Calculated properties

PBEsol predicts that AlGaN2 [P3m1] (+2.4% uniaxial strain along [0001]) has a total (electronic + ionic) dielectric constant of 10.
MACE-MPA-0 (machine-learned potential) predicts that Pd$_3$Co$_3$Fe [R3m] has a bulk modulus B$_0$ of 170 GPa.
GW (G0W0@PBEsol) predicts that CaSeO$_3$ [P2$_1$/c] has a computed E$_g$^dir of 6.583 eV.
HSE06 predicts that V$_3$WC$_2$N$_2$ [P$\bar{6}$m2] has a computed E$_g$ of 0.0 eV.
LAK gives Ag$_2$GeSTe$_2$ [Cmc2$_1$] (+1.6% [100] uniaxial strain) a computed E$_g$^dir of 0.540 eV.
HSE06 predicts that La2SbTe [Cmme] has a density of states within about 0.4 eV of the Fermi energy of 0.380 states/eV per atom.
SevenNet-l3i5 (machine-learned potential) predicts that HfCu$_2$AgSe$_4$ [I$\bar{4}$2m] has a volume per atom of 25 Å^3/atom.
LAK predicts that NbAlBa$_2$O$_6$ [Fm$\bar{3}$m] (+1% biaxial strain parallel to (111)) (remark: doubtful: the result may have an error that comes from the set-up or the analysis) has a hole conductivity effective mass (directional harmonic mean) of 1.359 m_0.
HSE06 predicts that Pb$_2$AgLiCl$_6$ [R3] has a computed E$_g$^dir of 4.711 eV and a median optical excitation energy of 8.188 eV.
As measured, unstrained CsH (Fm-3m) has a density of 3.43 g/cm³. As measured, unstrained CsH (Pm-3m) has a = 3.82 Å (powder, 100 K). PBEsol predicts that CsH [Pm$\bar{3}$m] (+2% biaxial strain parallel to (111)) has a cell parameter a of 3.763 Å, a ρ of 4.178 g/cm^3, a nearest-neighbor distance averaged over all atoms of 3.184 Å, a min. H–1NN distance of 3.184 Å, a longest center-to-vertex distance in the H coordination polyhedron of 3.283 Å and a strain component in the direction normal to (111) of -1.429 %.
PET-OMat-S (machine-learned potential) gives In$_5$AgNi$_3$ [I$\bar{4}$m2] a heat of formation of -0.1 eV/atom.
r²SCAN+SOC predicts that LiLu2NbO6 [P21/c] (+1.6% biaxial strain in the (010) plane, other dimensions held) has a strain energy per atom of 4.016 meV/atom and a direction-averaged in-plane stress σ$_{ip}$ (positive for tension) of 3.347 GPa.
LDA predicts that ordered Zr$_{0.5}$Ti$_{0.5}$Ge$_{0.5}$Si$_{1.5}$ [C2] (+1.2% [001] uniaxial strain) has a computed E$_g$ of 0.0 eV.
RPA@r²SCAN predicts that SnMn$_2$ZnO$_6$ [R3] (non-spin-polarized) has an energy referenced to the solution from a ferromagnetic initial guess of 1372 meV per Mn atom.
HSE06 predicts that BiScO$_4$ [Cmmm] (remark: doubtful: two programs disagree under PBEsol) has a computed E$_g$^dir of 1.881 eV.
PBEsol predicts that GaSeTe [P1] has a S-wave velocity of the polycrystalline material of 1.872 km/s and a Θ$_D$ (elastic) of 208.1 K.
PBEsol predicts that Sn$_3$Cu$_2$AuPd$_6$ [Pmmm] (-2.25% biaxial strain parallel to (010)) has a lowest ω$_{opt}$(Γ) (< 0 if imaginary) of 56.73 cm^-1.
PBEsol predicts that RuY$_2$LiO$_6$ [P2$_1$/c] (at the lattice parameters of LiLa$_2$RuO$_6$) has a net magnetization of 0.3 μ_B/atom.
HSEsol predicts that MnCo2Ga3 [P4/mmm] (on the lattice of MnCo2Al3) has a net magnetization of 1.0 μ_B/atom.
HSE06 gives Rb$_2$SnPbAsBi [P3m1] (P3m1 chemical order, 50% hetero-pairs) an energy difference ΔE with respect to the P3m1 arrangement having 0% dissimilar-atom pairs of 2.518 meV/atom.
LDA (VWN) predicts that NbS [P6$_3$/mmc] (input structure: wurtzite (B4)) (remark: doubtful) has a density of states within about 0.2 eV of the Fermi energy of 1.096 states/eV per atom.
OFR2 predicts that OsCrNb$_4$B$_4$ [P4/m] has a computed E$_g$ of 0.0 eV.
PET-MAD-S 1.6 (machine-learned potential) predicts that BiBa$_4$Te$_2$I [I4/mmm] has an elastic stiffness constant C$_{44}$ of 10.59 GPa, a Poisson's ratio (Voigt–Reuss–Hill average) of 0.241, a polycrystalline longitudinal sound velocity of 2.983 km/s, a S-wave velocity of the polycrystalline material of 1.743 km/s and a Θ$_D$ (elastic) of 162.0 K.
When P (white (cubic), I-43m) at ambient pressure is measured, the density is 1.82 g/cm³. r²SCAN+D3(BJ) gives P [Fmmm] (pressure: 3 GPa) a ρ of 3.694 g/cm^3.